| Crystal | Symmetry | System | lab value | Theory | Average volume per atom [A^3/atom] |
|---|---|---|---|---|---|
| SiC | #119 | under biaxial strain of +2% in the (001) plane | unstrained SiC (R3m): volume 10.35 Å³/atom (diffraction) | GFN1-xTB (tight binding) | 12 |